DFT results

1. orthorhombic TiCuBe (Imma): r2SCAN meta-GGA theoretical E$_{g}$ 0.00 eV
2. NaLiBe2N2 (Aea2): r2SCAN+rVV10 theoretical E$_{g}$ 1.50 eV
3. cubic Hg$_{3}$Re$_{2}$O$_{8}$S$_{2}$ (I2$_{1}$3): HSE06 hybrid DFT theoretical E$_{g}$ 4.36 eV
4. Hf4TaNb3O18 (P1): HSE06 hybrid DFT theoretical E$_{g}$ 3.78 eV
5. cubic NeFe$_{2}$F$_{6}$ (Fm-3m): r2SCAN+U theoretical E$_{g}$ 4.28 eV
6. orthorhombic K$_{2}$LiInP$_{2}$ (Ibam): HSE06 hybrid DFT theoretical E$_{g}$ 2.07 eV
7. Li2BaSnS4 (I-42m), start: r²SCAN: GW (G₀W₀@r2SCAN) theoretical E$_{g}$ 4.33 eV [measured: band gap 3.07 eV (powder)]
8. rhombohedral Ag$_{4}$GeTe$_{3}$ (R-3m): GGA-PBE theoretical E$_{g}$ 0.13 eV
9. hexagonal CsLiS (P6$_{3}$/mmc): r2SCANh theoretical E$_{g}$ 3.33 eV
10. La3Ir9Pb2B4 (P6/mmm): r2SCAN meta-GGA theoretical E$_{g}$ 0.00 eV
11. tetragonal KFeTe$_{2}$ (I-4m2): HSE06 hybrid DFT theoretical E$_{g}$ 0.93 eV
12. orthorhombic lead hydroxide (Fdd2): HSE06 hybrid DFT theoretical E$_{g}$ 4.68 eV
13. hexagonal Th$_{3}$CoNi$_{2}$In$_{3}$ (P-62m), no spin: r2SCAN meta-GGA theoretical E$_{g}$ 0.00 eV
14. cubic MnC2O5 (No. 227): r2SCAN+U+rVV10 theoretical E$_{g}$ 4.58 eV
15. InAlS3 (R3c): HSE06 hybrid DFT theoretical E$_{g}$ 2.56 eV
16. cubic Ti$_{6}$ZnGa (Fm-3m): r2SCAN meta-GGA theoretical E$_{g}$ 0.00 eV
17. monoclinic Pd$_{3}$Se$_{2}$S$_{4}$ (C2/c): HSE06 hybrid DFT theoretical E$_{g}$ 1.80 eV
18. trigonal nickel indium sulfide (P-3m1): HSE06 hybrid DFT theoretical E$_{g}$ 1.64 eV
19. AlGeSe (R-3m): HSE06 hybrid DFT theoretical E$_{g}$ 1.38 eV
20. monoclinic Na$_{3}$LuCl$_{6}$ (P2$_{1}$/c): HSE06 hybrid DFT theoretical E$_{g}$ 6.59 eV
21. K4CdP2 (R-3m): HSE06 hybrid DFT theoretical E$_{g}$ 1.52 eV
22. tetragonal BaAgSF (P4/nmm): GW (G₀W₀@HSE06) theoretical E$_{g}$ 3.08 eV
23. monoclinic K$_{2}$TlLa$_{3}$Se$_{6}$ (C2/m): DD-r2SCANH with spin-orbit coupling theoretical E$_{g}$ 3.22 eV
24. orthorhombic Re$_{3}$SiAs$_{6}$ (Fmm2): HSE06 hybrid DFT theoretical E$_{g}$ 1.48 eV